Computed values

With PBEsol, we obtain for NiAs-type MgS (P63/mmc) a formation enthalpy of -1.47 eV per atom. Experimentally, MgS (niningerite, Fm-3m) has a formation enthalpy of -348 kJ/mol (298.15 K).
Calculations on Hf5Zr2C7 (#12) with PBEsol yield a formation enthalpy of -1.00 eV per atom.
With PET-OMAD-S (machine-learned potential), we obtain for TiTa (P-6m2) a formation enthalpy of 0.11 eV per atom.
With AM05, we obtain for TiCu (#187) a formation enthalpy of 0.11 eV per atom. Experimentally, TiCu (P4/nmm) has a formation enthalpy of -22.25 kJ/mol (calorimetry).
With MACE-MPA-0 (machine-learned potential), we obtain for Zn4Ga2O7 (#194) a formation enthalpy of -1.71 eV per atom.
Calculations on Co2Al9 (#14) with SevenNet-0 (machine-learned potential) yield a formation enthalpy of -0.36 eV per atom. When it is measured, the formation enthalpy is -330 kJ/mol.
Calculations on Mn4CrO8 (#12) with PBE+U yield a formation enthalpy of -1.99 eV per atom.
Calculations on TiSiO4 (Cmcm) with SevenNet-0 (machine-learned potential) yield a formation enthalpy of -2.83 eV per atom.